Computed values

wurtzite GaN (P63mc), +3% biaxial strain in the (0001) plane, other dimensions held by PBEsol -> conduction-band effective mass 0.14 m₀; vs observed: unstrained GaN (wurtzite, P63mc): electron mass = 0.2 m_e
zinc-blende hafnium monocarbide, +3% uniaxial strain along [001], other dimensions held by GLLB-SC (remark: doubtful) -> conduction-band effective mass 0.60 m₀